{"compound": "LiLa2HO3", "space_group": "Immm", "method": "derived from G0W0 with the Bethe-Salpeter equation (from r2SCAN)", "theoretical abs(Eg,opt − 5.2 eV) [eV]": 1.67}
{"compound": "NaFe2OF5", "space_group": "Imm2", "method": "PBE+U", "volume [Å3/atom]": 13.2}
{"compound": "BaHg2As2", "space_group": "P-3m1", "method": "DFT-PBE", "density [g/cc]": 7.98, "E_hull (compound itself excluded from the hull) [meV/atom]": 35, "cohesive energy [eV atom⁻¹]": 2.09, "electronic DOS g(EF) [per eV per atom]": 0.104}
{"compound": "lutetium scandate (LuScO3)", "space_group": "R-3", "method": "DFT-HSE06", "theoretical electronic band gap [eV]": 6.37}
{"compound": "CaCu5-type YCo5", "method": "DFT-PBE", "theoretical electronic band gap [eV]": 0.00}
{"compound": "BaMoO2F", "space_group": "P4/mmm", "method": "DFT-PBE", "volume [Å3/atom]": 14.5}
{"compound": "LiAg", "space_group": "P-6m2", "method": "DFT-r2SCAN", "formation enthalpy [eV atom⁻¹]": -0.11}
{"compound": "chalcopyrite ZnSiP2", "space_group": "I-42d", "method": "HSEsol", "theoretical minimum vertical gap between the valence and conduction bands [eV]": 1.87, "density [g/cc]": 3.46, "E_hull (compound itself excluded from the hull) [meV/atom]": -151, "lab value": "smallest direct gap 2.98 eV (chalcopyrite, A transition, pseudodirect material), density 3.39 g/cm³ (X-ray)"}
{"compound": "ilmenite-type sodium bismuthate(V)", "method": "DFT-HSE06", "theoretical minimum vertical gap between the valence and conduction bands [eV]": 2.78, "theoretical fundamental gap including spin–orbit effects [eV]": 2.71, "lab value": "band gap 2.53 eV"}
{"compound": "Rb2NpF8", "space_group": "I4/mmm", "method": "DFT-r2SCAN", "remark": "the magnetic order is undecided", "max. atomic moment [Bohr magnetons]": 0.94, "magnetization [T]": 0.05, "energy of the lowest non-ferromagnetic order relative to the ferromagnetic state [meV per magnetic atom]": 0.0}
{"compound": "U2BN", "space_group": "P21/m", "method": "DFT-r2SCAN", "net spin moment [μB per atom]": 0.00}
{"compound": "iron uranate (FeUO4)", "space_group": "I41/amd", "method": "r2SCAN+U", "formation enthalpy [eV atom⁻¹]": -2.76, "lab value": "FeUO4 (Pbcn): formation enthalpy -1600 kJ/mol, or -2.763 eV/atom (powder, oxide melt solution calorimetry)"}